When magnesium indium selenide (MgIn₂Se₄) (I4̄) is calculated with LAK, the energy of formation is -1.0 eV/atom. We ran LDA on Ga1 Nb1 Zr1 (I4/mmm) and found that its density of states within about 0.2 eV of the Fermi level is 0.848 states/eV per atom. When Ga1 S1 Te1 (P2₁/c) is calculated with PBEsol, the volume is 24 Å³/atom. When Cu2 Dy1 Si2 (I4/mmm) (+1% uniaxial strain along [001]) is calculated with PBEsol+SOC, the calculated band gap is 0.0 eV. We ran PET-OMat-S (machine-learned potential) on Cr2 N5 Ti1 W2 (P6̄m2) (P-6m2 order with 10% unlike pairs) and found that its energy of formation is -0.7 eV/atom. We ran PBEsol+D3(BJ) on ordered GaAs₀.₅Sb₀.₅ (Amm2) (remark: doubtful: it includes the strain energy of another functional's geometry) and found that its energy relative to the I-42d order is 13.64 meV/atom. We ran r²SCAN on Au1 In2 Ni3 (P6/mmm) (-0.8% biaxial strain in the (0001) plane) and found that its strain normal to the (0001) plane is 0.557 %. We ran PBEsol on NbRhCo4 (F-43m) (spins tetrahedral) and found that its density of states within about 0.2 eV of the Fermi level is 2.278 states/eV per atom and its largest spin moment on one atom is 0.031 μB. When stannite Cu₂ZnSiTe₄ is calculated with AM05, the volume is 26 Å³/atom. When β-oxygen (R3̄m) (+2% biaxial strain in the (0001) plane, other dimensions held) is calculated with r2SCAN+D3(BJ)+SOC, the largest spin moment on one atom is 0.832 μB and the largest orbital moment on one atom, in size is 0.000 μB. We ran r2SCAN+D3(BJ) on C₂₂H₁₆N₂ (P2₁/c) (at 0.5 GPa) and found that its volume is 9 Å³/atom. In experiments on C22H16N2 (P21/c) at ambient pressure, the volume is 10.29 Å³/atom (120 K, diffraction). We ran PBEsol+D3(BJ) on wurtzite AlN (P63mc) (+4.5% shear strain between [1-100] and [11-20]) and found that its calculated band gap is 4.2 eV. In experiments on unstrained AlN (P63mc), the band gap is 6.28 eV.